DFT results

| crystal | space group | system | expt. | functional | remark | result |
|---|---|---|---|---|---|---|
| HgPb₄Te₅ | I4/mmm | ε_biax = +1% in the (001) plane | - | DFT (PBEsol) | - | volume per atom 32.8 Å³/atom |
| CrLi₂NaO₄ | I4̄2m | external pressure of 5 GPa | - | DFT (r2SCAN) | - | mean density of states in a window of roughly ±0.2 eV centred on E_F 0.291 states/eV per atom; spin polarization near E_F 100 %; maximum local spin moment 0.993 μ_B |
| FeTa₆P₂ | P6̄2m | - | - | DFT (PBEsol) | - | lowest optical phonon frequency at Γ (imaginary shown as negative) 41.84 cm^-1 |
| WV | Cmmm | - | - | DFT (r2SCAN) | - | ΔH_f -0.07 eV per atom |
| MnFe4Al3 | P4/mmm | +2% uniaxial strain along [001] | - | PBEsol+SOC | - | maximum local spin moment 1.792 μ_B; highest atom-resolved orbital moment m_L in absolute value 0.016 μ_B |
| AgAu₂Sb | P4/mmm | - | - | PET-MAD-S 1.6 (machine-learned potential) | - | ΔH_f 0.08 eV per atom |
| ordered GaSe₀.₂S₀.₈ | Immm | - | - | r²SCAN+SOC | - | ΔH_f -0.43 eV per atom |
| C₁₄H₁₂CoN₂O₁₀ | P1̄ | - | - | r²SCAN+rVV10 | - | magnetic moment per atom 0.08 μ_B/atom |
| Ir₄MnGe₆ | I4̄2m | - | - | SevenNet-l3i5 (machine-learned potential) | not the ground state | lowest optical phonon frequency at Γ (imaginary shown as negative) -28.60 cm^-1 |
| BiInCs₂I₆ | R3̄ | - | - | DFT (r2SCAN) | - | volume per atom 49.5 Å³/atom |
| PbSrCl₆ | R3̄m | in the SrPtCl₆ lattice | - | HSE06+D3 | doubtful: it relaxed to a cell whose proportions differ from the given one's by over 8% | conduction-band effective mass 0.23 m0 |
| kesterite-type SnZnCu₂Se₄ | - | uniaxial strain ε = -1% along [100] | unstrained SnZnCu2Se4 (I-42m): volume = 22.93 Å³/atom (diffraction) | DFT (r2SCAN) | - | volume per atom 23.1 Å³/atom |